| compound | space group | case | theory | result | experiment |
|---|---|---|---|---|---|
| orthorhombic Mn$_5$Co$_6$Si(123) surface | Immm | - | r²SCAN | work function 4.47 eV | - |
| monoclinic Li$_2$GeO$_3$ | C2/c | - | HSE | computed least direct gap 6.66 eV; computed band gap with spin-orbit coupling 6.47 eV | Li2GeO3 (Cmc21): optical gap = 6.0 eV |
| rhombohedral LaSc$_7$In$_8$F$_{48}$ | R-3 | - | r2SCAN0 | computed band gap 9.67 eV | - |
| cubic Lu$_2$Pt$_2$O$_7$(110) surface | Fd-3m | - | r²SCAN | surface energy 2.42 J/m2 | - |
| Ba6Ga2TeO12 | Fmmm | - | r2SCAN+rVV10 | volume 15.6 Å³/atom | - |
| hexagonal RbNbSe$_2$ | P6$_3$/mmc | - | HSE | computed band gap 1.20 eV | - |
| rhombohedral ZnTa$_2$O$_6$ | R3 | - | r²SCAN | density 7.97 g/cm³; energy above competing phases 45 meV/atom | - |
| orthorhombic Al$_2$Mo$_3$O$_{12}$ | Pbcn | neutral O-site vacancy (V$_{O}$), oxygen-rich environment | HSE | formation energy 4.81 eV | - |
| monoclinic Ge$_2$SeS(001) surface | P2$_1$/m | - | r2SCAN+rVV10 | surface energy 0.24 J/m2 | - |
| Na2Ge2Se5 | Pna21 | - | r2SCAN+rVV10 | shear modulus 13 GPa; Young's modulus 32 GPa | - |
| double perovskite NaBa$_2$IO$_6$ | - | - | the study of doping limits (r2SCAN+rVV10, against HSE06's band edges) | p-type doping limit above the valence-band top 0.73 eV; n-type doping limit below the conduction-band bottom 0.25 eV | - |
| ZrCo3 | Cmcm | - | r²SCAN | net magnetic moment 1.04 μB/atom | - |